Computed values

Calculations on ordered Sr₀.₅Ca₀.₅NiAl₃ (#38) with HSE06 hybrid DFT yield a volume per atom of 19 Å^3/atom.

Calculations on ZnAg₂GeTe₄ (#121) with GGA-PBEsol yield a volume per atom of 30 Å^3/atom.

With mBEEF, we obtain for carbon (C) (#12) a volume per atom of 6 Å^3/atom. Measurements on C (Fd-3m) find a volume of 5.67 Å³/atom (293 K, diffraction).

With rev-vdW-DF2, we obtain for carbon dioxide (CO₂) (#225) a volume per atom of 7 Å^3/atom. Experiment gives CO2 (Pa-3) a volume of 14.82 Å³/atom (150 K, diffraction).

Calculations on RuCaC (#129) (at 1.5 GPa) with r2SCAN meta-GGA yield a volume per atom of 19 Å^3/atom.

With GGA-PBEsol, we obtain for BiRuPb₂O₆ (#225) a volume per atom of 15 Å^3/atom.

With r2SCAN meta-GGA, we obtain for Zr4MoN4 (I4/m) a volume per atom of 13 Å^3/atom.

Calculations on carbon tetraiodide (CI₄) (#121) (-1.6% uniaxial strain along [110]) with DFT-LDA yield a volume per atom of 32 Å^3/atom.

Calculations on Sr4TiGeO8 (Cmmm) with GGA-PBEsol yield a volume per atom of 13 Å^3/atom.

With r2SCAN meta-GGA, we obtain for RhLuNaSb (#216) a volume per atom of 19 Å^3/atom.

With r2SCAN meta-GGA, we obtain for Ga3InAlN5 (R3m) a volume per atom of 10 Å^3/atom.

With GGA-PBEsol, we obtain for Cu2SrSnSe4 (I-42m) (at 2 GPa) a volume per atom of 23 Å^3/atom.

Calculations on VNb2Si2C5 (P3m1) with GGA-PBEsol yield a volume per atom of 12 Å^3/atom.

Calculations on ordered Hf₀.₅Ti₂.₅C (#6) with GGA-PBEsol yield a volume per atom of 15 Å^3/atom.

With PET-OMat-S (machine-learned potential), we obtain for Y2CuGe6 (Amm2) (-1% uniaxial strain along [010]) a volume per atom of 20 Å^3/atom.

With GGA-PBEsol, we obtain for chromium diboride (CrB₂) (#166) (-2.4% biaxial strain in the (10-10) plane) a volume per atom of 7 Å^3/atom. Experiment gives unstrained CrB2 (P6/mmm) a volume of 7.82 Å³/atom (diffraction).